Compound, Space group, System, Functional, Remark, Calculated minimum vertical band gap [eV], lab value
CaCS3, R-3c, -, r2SCAN+rVV10, -, 1.922, -
GaAlAs2, P3m1, at 2 GPa, HSE06, -, 1.723, -
ZnO, F-43m, +2% uniaxial strain along [001], PBE+D3(BJ), -, 0.861, "unstrained ZnO (zinc blende, F-43m): band gap 3.27 eV"
AlB2N2P, "I-4m2, #119", -, LDA, -, 1.167, -
CsAu, Pm-3m, -1.2% uniaxial strain along [001], HSE06@PBE, -, 1.517, -
CuAu-ordered InGaP2, P-4m2, +2% biaxial strain in the (001) plane, GW (G0W0 from PBE), -, 1.478, "unstrained Ga0.5In0.5P (alloy, F-43m): band gap 1.92 eV (298 K, totally disordered alloy, near 1:1 Ga:In)"
In2AlN3, "P-3m1, #164", -, HSE06, -, 2.375, -
PbSb2O6-type strontium metaantimonate, -, -, PBE0@PBE, -, 5.672, -
BeCdZnTe3, "P3m1, #156", -, PBEsol+D3(BJ), -, 1.170, -
antifluorite Na2S, Fm-3m, -, mBJ, -, 5.012, -
CdCS3, "R-3c, #167", -, HSE06@PBE, -, 2.286, -
CdPbS2, "P-4m2, #115", at the lattice parameters of CdHgS2, LDA, -, 0.970, -
K2NiF4-type strontium orthotitanate, -, under 2 GPa pressure, PBE, -, 2.179, -
Ca3NSb, "Pm-3m, #221", -, PBE, -, 0.368, -
rock-salt PbSe, Fm-3m, "+3.6% uniaxial strain along [001], other dimensions held", GW (G0W0 from PBEsol), -, 0.677, "unstrained PbSe (rocksalt, Fm-3m): smallest direct gap 0.29 eV (300 K)"
barium tritelluride, "P-421m, #113", -, PBEsol, "doubtful: the cells may differ in a second way, such as a distortion that only some of them made, so their differences needn't come from the stated change", 0.700, -
2H-silicon carbide, -, under 10 GPa pressure, PBE0, -, 5.958, "SiC (cubic, F-43m) at ambient pressure: smallest direct gap 6.0 eV (300 K)"
zinc blende indium phosphide, "F-43m, #216", biaxially strained by -1% in the (111) plane, r2SCAN, -, 1.067, "unstrained InP (zinc blende, F-43m): band gap 1.34 eV (300 K)"
Ge2Si, I41/amd, "+3% biaxial strain in the (001) plane, other dimensions held", HSE06@PBE, -, 0.708, -
magnesium silicide, "Fm-3m, #225", biaxially strained by -1.5% in the (001) plane, B3LYP, -, 3.112, "unstrained Mg2Si (Fm-3m): smallest direct gap 2.17 eV (roughly, at 77 K, by reflectivity)"
Al2PSb, "P-4m2, #115", -, PBEsol0, -, 1.896, -
zinc blende ZnS, "F-43m, #216", under 10 GPa pressure, PBEsol, -, 2.541, "ZnS (sphalerite, F-43m) at ambient pressure: band gap 3.7 eV (0 K)"
AlBN2, "P-4m2, #115", -, LDA, -, 2.966, -
rock salt sodium bromide, -, [001] axis strained uniaxially by +2%, HSE06@PBE, -, 5.255, "unstrained NaBr (NaCl structure, Fm-3m): band gap 7.5 eV (approximate value)"